{"compound": "InAlP2", "space_group": "Cm", "system": "neutral antisite P on the In sublattice (site 1 of 3), 36-atom host supercell", "method": "GW (G0W0@r2SCAN)", "remark": "doubtful", "computed widest gap near the Fermi level [eV]": 1.049, "experiment": "Al0.5In0.5P (alloy, F-43m): smallest direct gap 2.69 eV (film, 5 K)"}
{"compound": "RbLiBr2", "space_group": "P4/nmm", "method": "HSE", "computed widest gap near the Fermi level [eV]": 4.976, "computed gap between filled and empty levels [eV]": 4.976}
{"compound": "Ruddlesden–Popper Sr3Ti2O7", "system": "Re dopant on a Sr site (9-fold site), site fraction 1/12", "method": "BLYP", "computed widest gap near the Fermi level [eV]": 1.602, "computed gap between filled and empty levels [eV]": 0.000, "experiment": "undoped Sr3Ti2O7 (I4/mmm): band gap 3.14 eV (powder, UV-visible diffuse reflectance)"}
{"compound": "MgBi2F12", "space_group": "P-1", "method": "vdW-DF", "computed widest gap near the Fermi level [eV]": 5.562, "computed gap between filled and empty levels [eV]": 2.437}
{"compound": "RbCu2VS4", "space_group": "Ama2", "method": "HSE", "computed widest gap near the Fermi level [eV]": 2.186, "computed gap between filled and empty levels [eV]": 2.186, "experiment": "band gap 1.45 eV (optical measurement)"}
{"compound": "wolframite-type GaTaO4", "space_group": "P2/c", "system": "Al substituting for Ta, 1 in 4", "method": "HSE", "computed widest gap near the Fermi level [eV]": 2.977, "computed gap between filled and empty levels [eV]": 1.952, "net spin moment of the cell [μB]": 2, "largest spin moment on one atom [μB]": 0.703, "experiment": "undoped GaTaO4 (P2/c): band gap 4.61 eV (powder, diffuse reflectance)"}
{"compound": "Na3NbSe4", "space_group": "I-43m", "system": "neutral Nb-on-Na antisite, 32-atom cell", "method": "GGA-PBEsol", "computed widest gap near the Fermi level [eV]": 0.523, "computed gap between filled and empty levels [eV]": 0.000}
{"compound": "CaAgAsO4", "space_group": "I-4", "system": "neutral Ag-on-As antisite, 28-atom cell", "method": "GW (G0W0@r2SCAN)", "remark": "doubtful", "computed widest gap near the Fermi level [eV]": 1.614}
{"compound": "Sc2In2Al3N7", "space_group": "R-3m", "method": "PBE0", "computed widest gap near the Fermi level [eV]": 3.311, "computed gap between filled and empty levels [eV]": 3.311}
{"compound": "SrHgAs2O7", "space_group": "P-1", "system": "Ga dopant on a Hg site, site fraction 1/4", "method": "GGA-PBEsol", "computed widest gap near the Fermi level [eV]": 1.573, "computed gap between filled and empty levels [eV]": 0.000}
{"compound": "Cs2Na3LiAs2", "space_group": "Pm", "system": "Mg substituting for Na (next to 3 As, 1 Li and 2 Na), 1 in 12", "method": "HSE", "computed widest gap near the Fermi level [eV]": 0.671, "computed gap between filled and empty levels [eV]": 0.000}
{"compound": "orthorhombic AgAlO2", "system": "Ge dopant on an Ag site, site fraction 1/8", "method": "DFT-LDA", "computed widest gap near the Fermi level [eV]": 1.294, "computed gap between filled and empty levels [eV]": 0.000, "experiment": "undoped AgAlO2 (Pna21): band gap 2.8 eV (powder)"}
{"compound": "InSiTe3", "space_group": "P-31m", "method": "HSE", "computed widest gap near the Fermi level [eV]": 0.973, "computed gap between filled and empty levels [eV]": 0.973}
{"compound": "kesterite Cu2ZnSnSe4", "space_group": "I-4", "method": "DFT-LDA", "computed widest gap near the Fermi level [eV]": 0.366, "computed gap between filled and empty levels [eV]": 0.038, "experiment": "band gap 1.0 eV (tetragonal)"}
{"compound": "chalcopyrite CuAlTe2", "method": "r2SCANh", "computed widest gap near the Fermi level [eV]": 2.339, "computed gap between filled and empty levels [eV]": 2.339, "experiment": "band gap 2.06 eV (approximate)"}
{"compound": "InAlO3", "space_group": "R3c", "method": "HSE", "computed widest gap near the Fermi level [eV]": 4.216, "computed gap between filled and empty levels [eV]": 4.216}
{"compound": "Sr2Cu2ZrSe5", "space_group": "C2/m", "system": "neutral Se interstitial, 30-atom cell", "method": "GGA-PBEsol", "computed widest gap near the Fermi level [eV]": 0.371, "computed gap between filled and empty levels [eV]": 0.371}
{"compound": "AlVO4", "space_group": "Pnc2", "system": "neutral O vacancy defect (next to 1 Al and 1 V), 24-atom host supercell", "method": "HSE", "computed widest gap near the Fermi level [eV]": 2.246, "computed gap between filled and empty levels [eV]": 2.246, "net spin moment of the cell [μB]": 2, "largest spin moment on one atom [μB]": 0.808}
{"compound": "CaGaAlS4", "space_group": "Cmcm", "system": "neutral S self-interstitial, 56-atom host supercell", "method": "HSE", "computed widest gap near the Fermi level [eV]": 2.881, "computed gap between filled and empty levels [eV]": 2.881}
{"compound": "NaPSe3", "space_group": "P-1", "system": "neutral Na vacancy, 30-atom cell", "method": "HSE", "computed widest gap near the Fermi level [eV]": 1.742, "computed gap between filled and empty levels [eV]": 0.000}
{"compound": "RbAuZnS2", "space_group": "C2/m", "system": "Se dopant on a S site, site fraction 1/12", "method": "DFT-LDA", "computed widest gap near the Fermi level [eV]": 1.654, "computed gap between filled and empty levels [eV]": 1.654}
{"compound": "Zn2STe", "space_group": "Cm", "system": "neutral antisite S on the Zn sublattice (site 2 of 6), 36-atom host supercell", "method": "DFT-LDA", "computed widest gap near the Fermi level [eV]": 0.399, "computed gap between filled and empty levels [eV]": 0.399, "experiment": "undoped ZnS0.5Te0.5 (alloy): band gap 2.36 eV"}
{"compound": "CuB2C8N8", "system": "ultrathin sheet", "method": "optPBE-vdW", "remark": "doubtful", "computed widest gap near the Fermi level [eV]": 3.474}
{"compound": "Ca2Nb2O7", "space_group": "Fd-3m", "method": "GW (G0W0@HSE06)", "computed widest gap near the Fermi level [eV]": 3.607, "computed gap between filled and empty levels [eV]": 3.607, "experiment": "Ca2Nb2O7 (phase not stated): band gap 4.3 eV (powder)"}
{"compound": "SiO2", "space_group": "C2/c", "system": "V substituting for Si (site 1 of 2), 8.33% V", "method": "DD-r2SCANH", "computed widest gap near the Fermi level [eV]": 6.713, "computed gap between filled and empty levels [eV]": 6.713, "net spin moment of the cell [μB]": 1, "largest spin moment on one atom [μB]": 0.949, "experiment": "undoped SiO2 (quartz, P3121): band gap 9.0 eV (approximate)"}
{"compound": "AgZn2GaO4", "space_group": "I-42m", "system": "Co dopant on an Ag site, site fraction 1/4", "method": "DSH", "remark": "doubtful: the moment doesn't fit the electron count, so bands are partly filled on this k-mesh", "computed widest gap near the Fermi level [eV]": 1.605, "computed gap between filled and empty levels [eV]": 0.000, "net spin moment of the cell [μB]": 2.75, "largest spin moment on one atom [μB]": 2.797}
{"compound": "MgCdZnO3", "space_group": "P6_3mc", "method": "HLE16", "computed widest gap near the Fermi level [eV]": 2.372, "computed gap between filled and empty levels [eV]": 2.372}
{"compound": "stannite-type Cu2CdSiTe4", "system": "Cl dopant on a Te site, site fraction 1/16", "method": "HSE", "computed widest gap near the Fermi level [eV]": 0.812, "computed gap between filled and empty levels [eV]": 0.812, "net spin moment of the cell [μB]": 1, "largest spin moment on one atom [μB]": 0.316}
{"compound": "rocksalt PbSe", "system": "Na dopant on a Pb site, site fraction 1/16", "method": "HSE", "computed widest gap near the Fermi level [eV]": 0.666, "computed gap between filled and empty levels [eV]": 0.000, "experiment": "undoped PbSe (Fm-3m): band gap 0.28 eV (direct)"}
{"compound": "ZnGa4GeN6", "space_group": "Cm", "method": "GW (G0W0@HSE06)", "computed widest gap near the Fermi level [eV]": 2.995, "computed gap between filled and empty levels [eV]": 2.995}
{"compound": "Mg2CdZnO4", "space_group": "I-42m", "method": "HSEsol", "computed widest gap near the Fermi level [eV]": 2.915, "computed gap between filled and empty levels [eV]": 2.915}
{"compound": "rhombohedral BaCN2", "system": "Ca dopant on a Ba site, site fraction 1/12", "method": "GGA-PBEsol", "computed widest gap near the Fermi level [eV]": 2.430, "computed gap between filled and empty levels [eV]": 2.430}